Computed values

r²SCAN run on ZnCdGe2P4 (space group I-4, #82) finished: V/N = 21.1 Å^3/atom
r²SCAN run on AlAg2BS4 (space group I-4, #82) finished: ion-clamped dielectric constant (r²SCAN) = 6.06
r²SCAN run on MgV2O6 (space group C2/m), (20-1) surface finished: ionisation energy = 8.77 eV
r²SCAN run on Hf3CN2 (space group Immm, #71) finished: fluorine adsorption energy calculated with the r²SCAN functional = -2.473 eV
HSE06 run on Ca23BiGe4O32 (space group Amm2) finished: D_calc = 3.82 g/cm3, signed distance to the hull of all other phases (positive above) = 109 meV atom⁻¹
HSE06 run on Sm2(CN2)3 (space group R-3c) (remark: 4f levels left out) finished: computed smallest direct band-gap energy Eg,dir = 5.09 eV, bandgap calculated with spin–orbit coupling (SOC) = 4.96 eV
r2SCAN+rVV10 run on ZrGeTe3 (space group Pnma, #62) finished: V/N = 31.9 Å^3/atom
r²SCAN run on (310) Zn2CdS3 surface (space group C2221, #20) finished: ionisation energy = 6.29 eV
r2SCAN+rVV10 run on ordered CdSe0.5S0.5 (space group P3m1, #156), neutral Vac_Cd center, at the Cd-rich extreme finished: formation enthalpy = 3.81 eV
HSE06 run on NbBO4 (space group F-43m, #216) finished: magnetic moment per atom = 0.00 μB per atom
r2SCAN+rVV10 run on La2Sc2O (space group P4/mmm) finished: D_calc = 5.35 g/cm3, signed distance to the hull of all other phases (positive above) = 3 meV atom⁻¹, cohesive energy Ec = 5.26 eV/atom, DOS at the Fermi level = 0.64 per eV per atom
r²SCAN run on (001) Bi2Te4O11 surface (space group P21/c, #14) finished: specific surface energy = 0.24 J/m²
r²SCAN run on GaSr3Ge3 (space group C2/m, #12) finished: B0 = 42 GPa
the study of doping limits (r2SCAN+rVV10, against HSE06's band edges) run on Ag2GeS3 (space group P212121) finished: depth of the n-type pinning level below the bottom of the conduction band = 0.45 eV
HSE06 run on Zn3K2Se4 (space group Ibam, #72) finished: computed smallest direct band-gap energy Eg,dir = 3.08 eV [expt.: Zn3K2Se4 (P2/c): band gap 2.97 eV (powder, diffuse reflectance)]
r²SCAN run on CrAs (chromium arsenide) (space group P63/mmc, #194) finished: G = 67 GPa, Young's modulus = 166 GPa
LDA run on Ir2Si (space group Pnma), (011) surface finished: specific surface energy = 2.60 J/m²
the study of adsorption in HSE06 (starting from r2SCAN's structures) run on Cu2CdO4 (space group I41/a), (211) surface finished: E_ads of OH (HSE06) = -0.52 eV
the study of adsorption in HSE06+D4 (starting from r2SCAN's structures) run on (102) chalcopyrite CuBSe2 surface finished: HSE06-D4 adsorption energy of CO = -0.81 eV
r²SCAN run on AlGaZnSe4 (space group I-4, #82) finished: E_form = -0.88 eV/atom
r2SCAN+rVV10 run on Cd4TeS3 (space group I-42m), neutral S vacancy, S-rich finished: formation enthalpy = 2.87 eV
r²SCAN run on Gd (gadolinium) (space group R-3m, #166), (01-18)-oriented surface finished: specific surface energy = 0.99 J/m²
r²SCAN run on (100) ScLa3O surface (space group Pm-3m, #221) (remark: on the LaSc side of (100), next to La and Sc) finished: EFS(H2 dissociation, adjacent fragments, r²SCAN) = -1.59 eV
r²SCAN run on (0001) ZrHf2C2 surface (space group R-3m, #166) finished: vacuum work function = 4.74 eV
r²SCAN run on (001) Cu13Ge2 surface (space group P-1, #2), slab: large finished: fluorine adsorption energy calculated with the r²SCAN functional = -0.58 eV
r2SCAN+U run on Ba3Mn2O8 (barium manganate(V)) (space group R-3m, #166) finished: D_calc = 5.33 g/cm3, signed distance to the hull of all other phases (positive above) = 0 meV atom⁻¹ [expt.: density 5.25 g/cm³]
r2SCAN+rVV10 run on KAsSe2 (space group Cc, #9) finished: V/N = 30.3 Å^3/atom [expt.: KAsSe2 (P1): volume 30.79 Å³/atom (diffraction)]
r2SCAN+rVV10 run on Ac3Au11 (space group Immm) finished: V/N = 22.6 Å^3/atom
the study of a defect in HSE06 (with r2SCAN+rVV10's lattice and size correction) run on BiSbSe3 (space group Pnma, #62), Ti_Bi center finished: donor level below the CBM (HSE06) = 0.78 eV, deepest defect energy level above the VBM or below the CBM, whichever is closer (DFT-HSE06) = 0.65 eV
r2SCAN+rVV10 run on Ca3YTe4 (space group R-3m), (01-18) surface finished: vacuum work function = 2.80 eV
r2SCAN+rVV10 run on CdI2-type palladium ditelluride finished: elongation of the Wulff polyhedron = 1, ECS flatness = 1.57, surface area fraction of the dominant form on the equilibrium crystal shape = 39 %, area-averaged γ of the equilibrium crystal shape (ECS) = 0.52 J/m², formation energy of a 5 nm nanoparticle = -0.243 eV/atom, equilibrium morphology sphericity = 0.88
HSE06 run on Mg3Sb2 (magnesium antimonide) (space group P-3m1, #164) finished: V/N = 26.1 Å^3/atom [expt.: volume 26.18 Å³/atom (diffraction)]